Simulation summary

rVV10 run on C5FeO5 (space group #15), at 6 GPa finished: volume = 12.1 Å³ per atom; vs experiment: C5FeO5 (C2/c) at ambient pressure: volume = 16.01 Å³/atom (diffraction)
BEEF-vdW run on Cl2HK (space group #166) finished: volume = 32.1 Å³ per atom
MACE-MPA-0 (machine-learned potential) run on TiMnO3 (space group R3c), -0.8% biaxial strain in the (0001) plane finished: volume = 11.4 Å³ per atom; vs experiment: unstrained TiMnO3 (R-3): volume = 10.89 Å³/atom (diffraction)
r2SCAN meta-GGA run on MnSi2V5 (space group #115), +0.75% uniaxial strain along [001] finished: volume = 12.4 Å³ per atom
PET-OMat-S (machine-learned potential) run on NiCuAl2 (space group Imm2) finished: volume = 13.0 Å³ per atom
r2SCAN-L run on MoTa5W4 (space group #123) finished: volume = 17.0 Å³ per atom
r2SCAN+D3(BJ) run on C10H4Br4N2 (space group #9), at 4 GPa finished: volume = 12.6 Å³ per atom; vs experiment: C10H4Br4N2 (Cc) at ambient pressure: volume = 15.21 Å³/atom (110 K, diffraction)
OFR2 run on LiO4ScZn2 (space group #121) finished: volume = 11.9 Å³ per atom
Stillinger-Weber (force field) run on Zn4SSe2Te (space group R3m) finished: volume = 23.7 Å³ per atom
optB88-vdW run on CaCu2O3 (space group #59), +1.5% uniaxial strain along [100] finished: volume = 12.6 Å³ per atom
PET-OMat-S+D3(BJ) (machine-learned potential) run on C14H16Sb2S6 (space group #2), at 4 GPa finished: volume = 10.0 Å³ per atom
optB88-vdW run on H4Pb (space group #15) finished: volume = 15.9 Å³ per atom
MACE-MPA-0 (machine-learned potential) run on Br2Cl4KMoRb (space group #5) finished: volume = 31.8 Å³ per atom
HSE06 hybrid DFT run on tetragonal silver thiogallate finished: volume = 21.7 Å³ per atom; vs experiment: volume = 21.30 Å³/atom (diffraction)
PET-MAD-S 1.6+D3(BJ) (machine-learned potential) run on Mg2Se4Sn (space group #121) finished: volume = 28.0 Å³ per atom
HSE06+D3 run on BrCl3Sn (space group #31), at 1 GPa finished: volume = 31.7 Å³ per atom
HSE06 hybrid DFT run on STe2Zn3 (space group #21), -0.75% biaxial strain in the (001) plane finished: volume = 23.1 Å³ per atom
HSE06 hybrid DFT run on AsTeU (space group #129), +3% biaxial strain in the (001) plane finished: volume = 26.2 Å³ per atom; vs experiment: unstrained AsTeU (P4/nmm): volume = 25.36 Å³/atom (diffraction)
DFT (PBEsol) run on COZr3 (space group #148) finished: volume = 14.5 Å³ per atom
r2SCAN+D3(BJ) run on C10H4Bi2S2 (space group #14), +1% biaxial strain in the (001) plane finished: volume = 14.4 Å³ per atom
BEEF-vdW run on Co3Ni2 (space group #123) finished: volume = 11.0 Å³ per atom
r2SCAN meta-GGA run on silver cobalt oxide (space group #166) finished: volume = 10.4 Å³ per atom
DFT (PBEsol) run on Co5NiRh4 (space group #187), +2% uniaxial strain along [11-20] finished: volume = 12.0 Å³ per atom
MACE-MPA-0+D3(BJ) (machine-learned potential) run on stannite-type Cu2GeHgS4, -3% biaxial strain in the (110) plane finished: volume = 19.1 Å³ per atom; vs experiment: unstrained Cu2GeHgS4 (I-42m): volume = 19.84 Å³/atom (diffraction)
DFT (PBEsol) run on USb2 (space group P4/nmm), +0.5% uniaxial strain along [110] finished: volume = 25.7 Å³ per atom; vs experiment: unstrained USb2 (P4/nmm): volume = 26.59 Å³/atom (diffraction)
DFT (PBEsol) run on CuSnSb2 (space group I-42d), at 4.5 GPa finished: volume = 27.1 Å³ per atom
PET-MAD-S 1.6 (machine-learned potential) run on Cu2IrMo4Rh (space group #123), -3% biaxial strain in the (001) plane finished: volume = 13.6 Å³ per atom
HSE06 hybrid DFT run on AuCuPd2Sn2 (space group #156) finished: volume = 17.0 Å³ per atom
PET-OMAD-S (machine-learned potential) run on CdCl12Cs4In2 (space group #166) finished: volume = 29.3 Å³ per atom
r2SCAN+SOC run on Au5Nb (space group #65), -1% biaxial strain in the (001) plane finished: volume = 17.4 Å³ per atom
SevenNet-l3i5 (machine-learned potential) run on C2N3V3W2 (space group #160) finished: volume = 9.5 Å³ per atom
DFT (PBEsol) run on Hf2Mn3Nb (space group #166) finished: volume = 15.0 Å³ per atom